Simulation summary

ordered InTe0.5Se0.375S0.125, 2D sheet, +3% biaxial strain in its plane by PBE -> hole mass (harmonic mean over directions) 1.728 m_e, energy relative to the unstrained cell 11.09 meV/atom, mean in-plane stress, positive in tension 1.493 N/m
cubic zinc phosphide [#224] by PW91 -> volume 18.9 Å³/atom; vs experiment: Zn3P2 (P42/nmc): volume = 18.59 Å³/atom (diffraction)
trigonal ordered PbHgS1.5Se0.5 [#156], at 3 GPa by HSE06@PBE (remark: doubtful: the step to a band edge, which was taken from another method's bands, may not hold here) -> theoretical smallest direct gap 1.130 eV
hexagonal Zr3Co3GeSi2 [#174] by LDA -> density 7.522 g/cm³, mean distance to the nearest neighbour 2.490 Å, lattice constant a 6.245 Å, lattice constant c 3.786 Å, mean distance from the Zr site to its 15 nearest neighbours 2.920 Å
monoclinic MoTeC2Se2 [#10] by r2SCAN (remark: doubtful: it includes the strain energy of another functional's geometry) -> energy of formation 0.82 eV/atom
monoclinic ordered WSe0.25Te1.75 [#6] by PBE+D3(BJ) -> density of states within about 0.4 eV of the Fermi level 0.285 states/eV per atom
orthorhombic Ni3Ag3Sn2 [#38] by vdW-DF-cx -> volume 15.5 Å³/atom
Cu2GaBiSe4 [I-4] by HSEsol -> theoretical smallest direct gap 1.886 eV
orthorhombic ordered W0.75Mo0.25C [#38] by MACE-MPA-0 (machine-learned potential) -> energy of formation -0.11 eV/atom
Ti3GaN4 [Pm-3m] by PET-OMat-S (machine-learned potential) (remark: without LO-TO splitting) -> top optical phonon 547 cm-1
CsCl-type LaMg, +1% biaxial strain in the (110) plane, other dimensions held by PBE -> mean distance to the nearest neighbour 3.446 Å, shortest distance from Mg to its first shell of neighbours 3.446 Å, longest distance from Mg to its first shell of neighbours 3.468 Å
monoclinic Cd5ZnS5Se [#3] by Stillinger-Weber (force field) -> lowest optical phonon at the zone centre (negative if imaginary) 100.4 cm⁻¹